| compound | symmetry | system | method | remark | result | lab value |
|---|---|---|---|---|---|---|
| Ag3Al5 | P4mm | neutral Al vacancy (site 1 of 5), in the aluminum-rich limit, using a cell of 32 atoms | r2SCAN | doubtful | E_f 0.69 eV | - |
| Pt5S4Se3Te3 | P1 | Cl replacing S (site 4 of 4), 1 in every 8 substituted | rVV10 | - | substitution energy E_sub -0.13 eV | - |
| Pd8Au(1 0 0) | I4/mmm | thickness t = 12.4 Å | r2SCAN | - | workfunction 4.75 eV | - |
| Cs2AgCl | Cmcm | neutral Cs vacancy (7-fold site), 40-atom cell, μi = μi(pure element) | HSE06 | doubtful: it includes the strain energy of another functional's geometry | E_f 1.03 eV | - |
| VMoTaO6(1 0 1) | P-421m | thickness t = 8.3 Å | PBEsol | doubtful: the gap is so narrow that the bands may be crossed or inverted | calculated smallest direct gap 0.100 eV | - |
| Ru2AgCu3(0 1 0) | Amm2 | thickness t = 7.5 Å | PBEsol | - | mean nearest-neighbor separation 2.409 angstrom; film thickness (nucleus to nucleus) 6.409 angstrom; min. internuclear distance 2.227 angstrom | - |
| zircon-type ZrSiO4 | - | As replacing O, 1 in every 32 substituted | MS0 | - | calculated HOMO-LUMO energy gap ΔEHL 1.343 eV | - |
| Sn3S5Se | - | Bi replacing S (site 2 of 2) in a sheet, 1 in every 20 substituted | HISS | doubtful | electron affinity 5.65 eV | - |
| MgAg8Sn2 | C2/m | - | PBEsol | - | K0 95 GPa | - |
| WMo3S2Se6 | Pm | - | HSE06 | - | calculated maximum bandgap in the neighbourhood of the Fermi energy 1.359 eV; calculated HOMO-LUMO energy gap ΔEHL 1.359 eV | - |
| Y3Ru2Ni | P4/mmm | (101) surface, 9.6 Å film | MVS | - | workfunction 3.13 eV | - |
| CaScAu4Al2 | R-3m | neutral antisite Sc on the Ca sublattice, 32-atom host supercell | LDA | - | N(E) within ~0.4 eV of EF 0.416 states/eV per atom | - |
| CV2 | P-3m1 | In substituting for V, 1 in 18 | mBEEF | doubtful: it includes the strain energy of another functional's geometry | substitution energy E_sub 3.45 eV | - |
| CuFe2Ge2 | Pmma | neutral Cu vacancy, 30-atom cell, μi = μi(pure element) | r2SCAN | doubtful | E_f 0.61 eV | - |
| MgCrP2O7 | C2 | - | PBEsol | doubtful | calculated maximum bandgap in the neighbourhood of the Fermi energy 1.972 eV | - |
| MgTeMoO6 | - | ultrathin sheet | PBEsol | - | electron affinity 4.83 eV | - |
| MoV4SSe9 | R3m | neutral vanadium vacancy (site 4 of 4), 45-atom cell, μi = μi(pure element) | rVV10 | - | E_f 3.82 eV | - |
| alpha-NiMoO4 | C2/m | - | r²SCAN+rVV10 | - | max. atomic spin moment ms 1.654 Bohr magnetons | ordered moment 1.45 μB (for Ni, 1.5 K, neutron powder diffraction) |
| Ti8Al2CN5 | P-3m1 | O replacing N (site 3 of 3), O doping level: 20% | LDA | - | N(E) within ~0.4 eV of EF 0.394 states/eV per atom | - |
| Ru2CuAl3 | P4/nmm | (100) surface, 8.5 Å film | r2SCAN | - | mean nearest-neighbor separation 2.514 angstrom; film thickness (nucleus to nucleus) 6.429 angstrom; min. internuclear distance 2.436 angstrom | - |
| Hf2Mo3Si | P63/mmc | neutral antisite Si on the Hf sublattice, 36-atom host supercell | HISS | - | N(E) within ~0.4 eV of EF 0.499 states/eV per atom | - |
| Ag4Al3 | C2/m | - | HSE12s | - | calculated band-gap energy 0.00 eV | - |
| AgS2 | Cc | neutral S vacancy (site 4 of 4), in the sulfur-rich limit, using a cell of 36 atoms | r²SCAN+D4 | - | E_f 0.66 eV | - |
| chalcopyrite CuGaS2 | - | C replacing Ga, C doping level: 25% | LDA | - | M_tot per cell 0.947 Bohr magnetons; max. atomic spin moment ms 0.174 Bohr magnetons | - |